First-principles data

formula & space group & system & method & remark & result & experimental value \\
\hline
tetragonal Ba2LaCu3O6 & P4/mmm & neutral vacancy on the barium sublattice, 24 atoms per supercell & DFT-PBEsol & - & density of states within about 0.4 eV of the Fermi level 0.514 states/eV per atom & - \\
tetragonal Nb3Ga2 & P4/mbm & - & DFT-PBE & - & density of states within about 0.4 eV of the Fermi level 0.430 states/eV per atom & - \\
monoclinic In2Ga2AlAs5 & Cm & - & PET-OMat-S (machine-learned potential) & - & volume 25.9 Å³/atom & - \\
monoclinic Ge9Si5 & Cm & - & DFT-PBEsol & - & lattice constant a 6.832 Å; lattice constant b 3.944 Å; lattice constant c 22.63 Å & - \\
monoclinic ZrTiTe4 & P2/m & - & vdW-DF-cx & doubtful: the k-mesh, or the interpolation on it, may be too coarse & density of states within about 0.2 eV of the Fermi level 0.337 states/eV per atom & - \\
Hf2ZrS6 & C2/m & sheet, 2 layers & PBE+D3(BJ) & - & mean distance to the nearest neighbour 2.540 Å; height between the outermost atoms 8.694 Å; mean spacing of the layers 5.774 Å & - \\
baddeleyite-type TaNO(010) surface & - & 5.1 Å thick film & MACE-MPA-0+D3(BJ) (machine-learned potential) & - & surface energy 3.18 J/m2 & - \\
alpha-tungstia & P4/nmm & - & DFT-PBEsol & - & volume 14.0 Å³/atom & volume = 13.83 Å³/atom (diffraction) \\
monoclinic dicopper tin trisulfide(010) surface & - & 17.1 Å thick film & HSE03 & - & electron affinity 4.82 eV & - \\
NiAs-type PtSn & P63/mmc & (10-10) surface, 7.1 Å film & PET-OMat-S (machine-learned potential) & - & surface energy 0.78 J/m2 & - \\
CuCo2S4 & I41/amd & Ga substituting for Cu, 1 in 4 & DFT-r2SCAN & - & density of states within about 0.4 eV of the Fermi level 0.283 states/eV per atom & - \\
Hf3NbN4 & Pm-3m & Zr substituting for Hf, 16.7% Zr & DFT-r2SCAN & - & density of states within about 0.4 eV of the Fermi level 0.381 states/eV per atom & - \\